| Compound | Symmetry | System | Method | Remark | Result | experiment |
|---|---|---|---|---|---|---|
| Hf9TiN4 | P-1 | middle pair | r²SCAN-L | - | density of states within about 0.4 eV of the Fermi level 0.561 states/eV per atom | - |
| CrAl | P4/nmm | (100) surface, 11.9 Å film | HSE06 hybrid DFT | - | calculated band gap 0.0 eV | - |
| orthorhombic YAu | No. 63 | (100) facet, d_slab = 9.2 Å | PET-OMat-S (machine-learned potential) | - | surface energy 1.0 J/m2 | - |
| Al3B2As5 | I-4m2 | (100) surface, 7.4 Å film | HSE06 hybrid DFT | - | electron affinity 4.3 eV | - |
| cubic Zn7Al | No. 225 | neutral Al-site vacancy, supercell of 32 atoms | HSE06 hybrid DFT | doubtful | density of states within about 0.4 eV of the Fermi level 0.287 states/eV per atom | - |
| tetragonal In2AsBi | No. 115 | neutral In-site vacancy, 32-atom supercell, referenced to the pure elements | vdW-DF-C09 | doubtful: it includes the strain energy of another functional's geometry | formation energy 1.4 eV | - |
| tetragonal VCuGa2 | No. 123 | neutral C at an interstitial site, supercell of 32 atoms | DFT-LDA | - | density of states within about 0.4 eV of the Fermi level 0.532 states/eV per atom | - |
| cubic Nb6PtAl | No. 200 | Al-site Zn, 1/4 substitution | GAM | - | substitution energy 1.0 eV | - |
| Y2ZnAl | P4/mmm | (110) surface, 5.0 Å film | HSE06 hybrid DFT | - | work function 3.4 eV | - |
| Ti5Nb5Si6 | Amm2 | Ta substituting for Nb (next to 6 Nb, 5 Si and 4 Ti), 1 in 10 | r2SCAN meta-GGA | - | lattice constant a 5.101 Å; lattice constant b 13.18 Å; lattice constant c 7.396 Å; mean distance from the doped site to its 15 nearest neighbours 3.028 Å; change in volume per atom -0.140 % | - |
| Rb2OsF6 | Fm-3m | - | r2SCAN meta-GGA | doubtful: the run may have ended in a false, metastable or unconverged electronic or spin state | density of states within about 0.4 eV of the Fermi level 0.465 states/eV per atom | - |
| tetragonal Pt3Ag5 | No. 123 | (110) facet, d_slab = 9.9 Å | rMS-RPBEl | - | density of states within about 0.2 eV of the Fermi level 0.683 states/eV per atom | - |
| IrRh2In3 | Cmmm | (010) surface, 19.7 Å film | HSE06 hybrid DFT | - | work function 4.7 eV | - |
| monoclinic ZrSSe | No. 10 | two-dimensional crystal, number of layers: 4 | r²SCAN+D3(BJ) | - | cleavage energy 0.4 J/m2 | - |
| TaW | Fd-3m | - | r²SCAN+SOC | - | volume 17 Å³/atom | - |
| monoclinic Ga6PAs5 | No. 6 | Ga-site Sn (site 3 of 6), 1/12 substitution | HSE06 hybrid DFT | doubtful: it includes the strain energy of another functional's geometry | substitution energy 1.9 eV | - |
| CrSb3Se6S2 | C2/m | - | r²SCAN+rVV10 | - | density of states within about 0.4 eV of the Fermi level 0.285 states/eV per atom; spin polarisation near the Fermi level -2.90 %; largest spin moment on one atom 2.850 μB; energy of mixing from CrSb3S8 and CrSb3Se8 in the R-3m structure 2.055 meV/atom | - |
| monoclinic CsRb3RhO4 | No. 8 | - | DFT (PBEsol) | doubtful | hole mass (harmonic mean over directions) 4.563 m_e | - |
| orthorhombic VCoGe | No. 62 | (100) facet, d_slab = 14.9 Å | DFT (PBEsol) | - | surface energy 2.4 J/m2 | - |
| orthorhombic PdCuSn4 | No. 69 | neutral B at an interstitial site, 24-atom supercell, referenced to the pure elements | r²SCAN+D3(BJ)-ATM | doubtful | formation energy 2.4 eV | - |
| Rb2ReCl6 | Fm-3m | (111) surface, 11.5 Å film | DFT (PBEsol) | not the ground state | electron affinity 4.2 eV | - |
| natisite-type Na2TiGeO5 | - | - | AM05+SOC | - | calculated widest gap near the Fermi level 3.387 eV; calculated gap between filled and empty levels 3.387 eV | - |
| trigonal MgCd2ZnSe4 | No. 156 | (11-20) facet, d_slab = 4.2 Å | DFT (PBEsol) | - | calculated band gap 2.4 eV | - |
| kotulskite (PdTe) | P63/mmc | - | rev-vdW-DF2 | - | volume 22 Å³/atom | volume 21.17 Å³/atom (diffraction) |
| tetragonal CdHg2Zn2Te5 | No. 119 | (100) facet, d_slab = 4.5 Å | DFT-LDA | - | calculated smallest direct gap 1.868 eV | - |
| Ag3Zn3Al | P63/m | - | DFT (PBEsol) | - | density of states within about 0.4 eV of the Fermi level 0.234 states/eV per atom | - |
| VRu2Ga | Fm-3m | (110) surface, 4.2 Å film | DFT (PBEsol) | - | work function 4.8 eV | - |
| rhombohedral TaNb2WC3 | No. 160 | neutral Ta-site vacancy, supercell of 28 atoms | r²SCAN+SOC | - | density of states within about 0.4 eV of the Fermi level 0.413 states/eV per atom | - |
| β-ZnMoO4 | - | O-site H (2-fold site), 1/16 substitution | GW (G0W0 from r²SCAN) | - | calculated widest gap near the Fermi level 2.446 eV; calculated gap between filled and empty levels 2.446 eV | undoped ZnMoO4 (wolframite, P2/c): band gap 3.22 eV |
| orthorhombic Zr4PN2 | No. 63 | neutral He at an interstitial site, supercell of 28 atoms | BEEF-vdW | - | density of states within about 0.4 eV of the Fermi level 0.446 states/eV per atom | - |
| rhombohedral Sc4PtNi2Au | No. 166 | (11-20) facet, d_slab = 6.8 Å | DFT (PBEsol) | - | calculated band gap 0.0 eV | - |
| cubic ZrPtIn | No. 216 | (110) facet, d_slab = 4.5 Å | HSE06 hybrid DFT | doubtful: it includes the strain energy of another functional's geometry | surface energy 1.5 J/m2 | - |